Calculated properties

Bi2Te2Se, sheet; DFT-LDA (remark: doubtful); electron affinity 4.8 eV
SnSiO4 (Cmmm), (010) facet, 9.7 Å thick film; HSE06 hybrid DFT; electron affinity 5.2 eV
tetradymite-type Sb2SeTe2 (R-3m), sheet, 1 layer; PBE+D3(BJ); cleavage energy 0.5 J/m2
Cu2Ni (C2/m), (100) facet, 15.2 Å thick film; DFT-LDA; density of states within about 0.2 eV of the Fermi level 0.868 states/eV per atom
fcc gold; SCAN; calculated band gap 0.0 eV [experiment: band gap 0 eV (a metal, no gap)]
TiAl2BaO6 (R-3); DFT (PBEsol) (remark: doubtful); hole mass (harmonic mean over directions) 1.686 m_e
ZnCd2Mg2Te5 (Cm), neutral Zn-on-Cd antisite (site 1 of 2), 30-site supercell; HSE03; calculated widest gap near the Fermi level 1.980 eV; calculated gap between filled and empty levels 1.980 eV
TlBiTe2 (thallium bismuth telluride) (R-3m), (10-10) facet, 7.9 Å thick film; r2SCAN meta-GGA; electron affinity 4.4 eV